DFT-PBEsol predicts that yttrium orthoniobate (#115) (at 12 GPa) (remark: doubtful) has a m_e* of 0.57 m_e.
DFT-r2SCAN gives CdZnSeTe (P3m1) a formation energy from the elements of -0.67 eV atom⁻¹.
rev-vdW-DF2 predicts that CdSn3O4 (#8) (on the lattice of Sn3GeO4) has a m_e* of 0.47 m_e.
DFT (LDA) predicts that Hg3SeTe2 (#156) has a computed E_gap of 0.00 eV.
DFT-PBEsol gives trititanium aluminide (#194) (remark: doubtful: it includes the strain energy of another functional's geometry) a formation energy from the elements of -0.28 eV atom⁻¹. As measured, it has a formation enthalpy of -100.4 kJ/mol (300 K).
DFT-PBE predicts that PbSiGe2 (#156) (+0.8% biaxial strain in the (0001) plane) has a volume per atom of 27.6 Å³/atom.
revPBE gives NbVN2 (#156) (at 3 GPa) a DOS within ~0.2 eV of E_F of 0.534 states/eV per atom and an average v_F of 2.671 10⁵ m/s.
RPBE gives RuY3 (#62) (-3% biaxial strain in the (001) plane, other dimensions held) a computed E_gap of 0.00 eV.
SCAN gives RuFe7 (#187) (at 4 GPa) (remark: doubtful) a volume per atom of 10.2 Å³/atom.
DFT-PBE gives a sheet of HfSeTe (+2.4% biaxial strain in its plane) a computed E_gap of 0.00 eV.
DFT-PBE gives Na3As-type trirubidium arsenide (-2% biaxial strain in the (0001) plane) a lowest optical phonon frequency at Γ (imaginary shown as negative) of 36.46 cm⁻¹.
PET-OMAD-S (machine-learned potential) gives ordered CdSe0.5Te0.5 (#156) (at 8 GPa) a volume per atom of 27.3 Å³/atom.
r2SCAN+D4 gives tellurium(II) bromide (#136) a formation energy from the elements of -0.32 eV atom⁻¹.
DFT-PBEsol predicts that GaCuSTe (#39) has a formation energy from the elements of -0.35 eV atom⁻¹.
Tersoff (force field) predicts that Ge3Si5 (Amm2) (+4.5% biaxial strain in the (001) plane) has a total energy per atom referenced to zero strain of 36.55 meV per atom and a mean biaxial stress (tension positive) of 5.923 GPa.
BLYP gives wurtzite HgTe (P63mc) a shear modulus (VRH average) of 11.55 GPa, a Young's modulus (Voigt–Reuss–Hill average) of 31.44 GPa, a C33 of 65.97 GPa, a C44 of 11.01 GPa, a v_t (polycrystal) of 1.290 km s⁻¹ and a θ_D from elastic constants of 127.2 K. As measured, HgTe (F-43m) has a shear modulus of 14.7 GPa and a Young's modulus of 39.4 GPa (290 K, Hill average from single-crystal stiffnesses). As measured, HgTe (sphalerite, F-43m) has a Debye temperature of 144 K (0 K).